Calculations on La6PdI10 (P-1) with r2SCAN+rVV10 yield a ΔEf of -1.51 eV atom⁻¹.
With r2SCAN+D4, we obtain for AgBiF5 (C2/c) a maximum magnetic moment on an individual atom of 0.49 μ_B, a magnetization of 0.00 T and a lowest energy among non-FM spin configurations, referenced to FM of -68 meV per magnetic atom.
With r2SCAN+rVV10, we obtain for CsRbSn2O3 (R-3m) a ΔEf of -1.62 eV atom⁻¹.
Calculations on Ba3Y4O9 (R32) with PBE yield a net spin moment of 0.00 μB per atom.
With r2SCAN+U, we obtain for TiTc2O6 (P-31m) a net spin moment of 0.00 μB per atom.
With r2SCAN+rVV10, we obtain for LiGa2BrCl6 (C2) a net spin moment of 0.00 μB per atom.
Measurements on VCl2 (P-3m1) find a formation enthalpy of -452 kJ/mol (298 K). With r2SCAN+U+rVV10, we obtain for VCl2 (Pbcm) a ΔEf of -1.47 eV atom⁻¹.
Calculations on SrCu2O3 (Cmmm) with r²SCAN yield a maximum magnetic moment on an individual atom of 0.51 μ_B, a magnetization of 0.00 T and a lowest energy among non-FM spin configurations, referenced to FM of -105 meV per magnetic atom.
With r²SCAN, we obtain for Cs2GeSi (C2/c) (no spin) a computed direct band gap of 1.76 eV.
Calculations on ScP2 (Pnma) with r²SCAN yield a ρ_calc of 3.61 g/cc, a ΔE vs. competing phases of 159 meV atom⁻¹, a cohesive energy of 4.57 eV atom⁻¹ and a density of states at the Fermi energy of 0.45 per eV per atom.
Calculations on Hf5Ag3B (P6_3/mcm) with r2SCAN+rVV10 yield a ΔEf of -0.11 eV atom⁻¹.
Calculations on MnThV2O8 (I-4m2) with r2SCAN+U yield a minimum of the donor d character at the valence band edge and the acceptor d character at the conduction band edge of 41 %.
With r²SCAN, we obtain for NaBaSb (P6_3/mmc) a net spin moment of 0.00 μB per atom.
In experiments on Rb2Sn2O3 (R-3m), the volume is 23.07 Å³/atom (diffraction). With PBE, we obtain for Rb2Sn2O3 (I2_13) a volume per atom of 24.5 A^3/atom.
With r²SCAN, we obtain for RbNaO2 (Pmmn) a ΔEf of -1.14 eV atom⁻¹.
Calculations on K4(B3H8)2(B12H12) (C2/m) with GW (G0W0 from r2SCAN) yield a computed energy gap of 8.22 eV.
Calculations on KPdCrF6 (R3) with r2SCAN+U fit to orders, Monte Carlo yield a Curie point from a fit to magnetic orderings of 149 K.
With a learned potential, on a structure that the potential relaxed and DFT didn't, we obtain for Sr2RuN3 (P-62m) an equilibrium volume V0 from ML force field relaxation only (no DFT relaxation) of 16.62 A^3/atom, a ΔEf with both energy and relaxation from an ML potential instead of DFT of -0.282 eV atom⁻¹ and a ML-potential decomposition energy (negative if stable, structure relaxed by the potential and not by DFT) of 165 meV atom⁻¹.
Calculations on Eu2CrTaO6 (P2_1/c) with PBE yield a ρ_calc of 8.52 g/cc, a ΔE vs. competing phases of -27 meV atom⁻¹, a cohesive energy of 6.27 eV atom⁻¹ and a density of states at the Fermi energy of 0.25 per eV per atom.
With r2SCANh, we obtain for Tl3SbS3 (R3m) a volume per atom of 29.3 A^3/atom.
Calculations on SrSiO3 (P2_12_12_1) with PBE yield a computed direct band gap of 4.74 eV.
Calculations on Ti2Mn2AuAl (C2/m) with r²SCAN yield a ΔEf of -0.33 eV atom⁻¹.
With PBEsol, Reuss's bound at 300 K, we obtain for Rh2Sb (Fm-3m) a PBEsol Reuss bulk modulus KR at room temperature of 175.2 GPa.
Calculations on ZrNbP (P6_3mc) with r²SCAN yield a net spin moment of 0.00 μB per atom.